## BaSrLaNbO₆ in Cm
HSE06 results
mean distance from the Nb site to its 6 nearest neighbours: 1.995 Å

## NaScSn₂O₆ in R3
r2SCAN results
mean electron mass: 0.40 electron masses

## YZr2Ge4 in Immm
HISS+SOC results
theoretical band gap: 0.00 eV

## BaMgSn₂O₆ in R3
MS1 results
hole mass (harmonic mean over directions): 2.766 m_e

## MnCo7 in P-6m2
MACE-MPA-0 (machine-learned potential) results
lowest optical phonon at the zone centre (negative if imaginary): 115.7 cm⁻¹

## BI3 in P63/m, at 4 GPa
r2SCAN+D3(BJ) results
volume: 30.4 Å³ per atom
expt.: BI3 (P63/m) at ambient pressure: volume 38.48 Å³/atom (diffraction)

## ordered Si₀.₅Sn₀.₅ in F4̄3m
r2SCAN results
remark: without LO-TO splitting
top optical phonon: 349 cm⁻¹

## CdSr2MnO5 in Immm
r2SCAN results
remark: not the ground state
volume: 13.5 Å³ per atom

## CsScMnCl₆ in P312
HSE06 results
largest spin moment on one atom: 4.581 μB

## RuI₃ in P6₃/mcm
rev-vdW-DF2 results
volume: 31.9 Å³ per atom

## wolframite-type FeWO₄
optB88-vdW results
density of states within about 0.4 eV of the Fermi level: 0.508 states/eV per atom
spin polarisation near the Fermi level: -99.73 %
largest spin moment on one atom: 3.561 μB
expt.: ordered moment 4.75 μB (for Fe, at 30 K, by neutron diffraction, on a powder)

## TaNb2W3Al2 in C2, on the lattice of TaMo2W3Al2
r2SCAN+rVV10 results
density of states within about 0.2 eV of the Fermi level: 0.901 states/eV per atom